Simulation summary

ZnCu4Ni3 (P4mm) | r²SCAN | volume: 11.2 Å³/atom
Sn3Ba (P63/mmc) | r²SCAN | volume: 32.5 Å³/atom; vs measured: volume = 30.93 Å³/atom (120 K, diffraction)
c-Si | r²SCAN | volume: 20.2 Å³/atom; vs measured: volume = 20.02 Å³/atom (298 K, diffraction)
CuC3N3H5SBr (P21/c) | r2SCAN+rVV10 | volume: 12.2 Å³/atom; vs measured: volume = 12.52 Å³/atom (100 K, diffraction)
NdSc(PO4)2 (I-4m2) | HSE | volume: 11.9 Å³/atom
Y3Te4 (R3m) | vdW-DF-cx | volume: 32.1 Å³/atom
YbLiSb (Pnma) | r2SCAN+rVV10 | volume: 23.2 Å³/atom
Zn3TeS2 (Imm2) | r²SCAN | volume: 22.3 Å³/atom